crystal & space group & case & method & remark & atomic volume [Å^3/atom] & expt. \\
\hline
Ni$_{9}$ZnSb$_{2}$ & I4/mmm, no. 139 & I4/mmm order with 56% unlike pairs & PET-OMat-S (machine-learned potential) & - & 12.4 & - \\
CoCuIn & I4mm, no. 107 & at 8 GPa & r2SCAN+rVV10 & - & 13.0 & - \\
Cr$_{2}$CuN & Pmmn, no. 59 & - & PBEsol & - & 9.9 & - \\
TiMn2Fe5 & I4/mmm & at 2.5 GPa & PBEsol & doubtful & 10.8 & - \\
VCu$_{3}$ & P6$_{3}$/mmc, no. 194 & - & PET-OMat-S (machine-learned potential) & - & 12.5 & - \\
HfPd7 & Fm-3m & at 3 GPa & PBEsol & - & 14.9 & - \\
Mg$_{3}$Sc$_{2}$O$_{6}$ & R3m, no. 160 & - & HSE06 & - & 12.1 & - \\
D019 Mn$_{3}$Ga & - & - & r²SCAN & - & 14.4 & - \\
Al$_{2}$CuAgO$_{4}$ & P$\bar{6}$m2, no. 187 & - & r²SCAN & - & 10.5 & - \\
Cd$_{2}$ZnS$_{3}$ & P3m1, no. 156 & - & PBEsol & - & 22.9 & - \\
Ta2TiSiC4 & P3m1 & - & OFR2 & - & 12.9 & - \\
C$_{6}$H$_{5}$FN$_{2}$ & P$\bar{1}$, no. 2 & at 4 GPa & rVV10 & - & 8.4 & - \\
β-BBO (BaB$_{2}$O$_{4}$) & - & +2% uniaxial strain along [0001] & r²SCAN & - & 14.0 & unstrained BaB2O4 (R3c): volume 13.66 Å³/atom (163 K, diffraction) \\
PbCd2ZnSe4 & Cm & - & PET-OMat-S (machine-learned potential) & - & 30.5 & - \\
Ta$_{4}$Co & Ibam, no. 72 & - & PBEsol & - & 16.5 & - \\
TiReSe$_{4}$ & P2/m, no. 10 & - & rev-vdW-DF2 & - & 20.4 & - \\
TiVB$_{2}$ & Pmc2$_{1}$, no. 26 & at 10 GPa & r²SCAN & - & 9.4 & - \\
W$_{2}$Ru & P$\bar{3}$m1, no. 164 & - & r2SCAN+rVV10 & - & 15.1 & - \\
RhNi$_{3}$Ag$_{2}$ & Amm2, no. 38 & - & PBEsol & - & 13.1 & - \\
GaAl$_{6}$N$_{4}$As$_{3}$ & R3m, no. 160 & - & r²SCAN & - & 15.2 & - \\
Nb$_{3}$CoNi$_{2}$Si$_{3}$ & P3m1, no. 156 & -1% biaxial strain in the (0001) plane & PBEsol & - & 14.6 & - \\
MgNi$_{5}$Al$_{2}$ & I4/mmm, no. 139 & - & PBEsol & - & 11.7 & - \\
PtCoO$_{2}$ delafossite & - & +1.5% uniaxial strain along [0001] & PET-OMAD-S (machine-learned potential) & - & 10.1 & - \\
Mg$_{2}$Fe$_{3}$Al & R$\bar{3}$m, no. 166 & - & LDA & - & 13.3 & - \\
Na$_{2}$BaSrB$_{2}$O$_{6}$ & C2/m, no. 12 & C2/m order with 60% unlike pairs & r²SCAN & - & 12.8 & - \\
Co$_{2}$Pt$_{7}$ & P$\bar{3}$1m, no. 162 & - & PET-OMat-S (machine-learned potential) & - & 14.8 & - \\
Hf2SSeTe2 & Pmm2 & at 1.5 GPa & MACE-MPA-0 (machine-learned potential) & - & 28.1 & - \\
ordered Hg$_{0.2}$Mg$_{0.8}$S & I$\bar{4}$, no. 82 & +3% uniaxial strain along [110] & CHGNet 0.3.0 (machine-learned potential) & - & 24.1 & - \\
cubic PbVO3 & Pm-3m & - & LDA+U & - & 11.3 & PbVO3 (P4mm): volume 13.49 Å³/atom (293 K, diffraction) \\
BaSrAu$_{2}$S$_{2}$Cl$_{2}$ & P4mm, no. 99 & - & r²SCAN & - & 24.5 & - \\
CBrAs & R3m, no. 160 & - & LDA & - & 24.9 & - \\
Ni$_{2}$Cu$_{5}$ & R$\bar{3}$m, no. 166 & - & PBEsol & - & 11.0 & - \\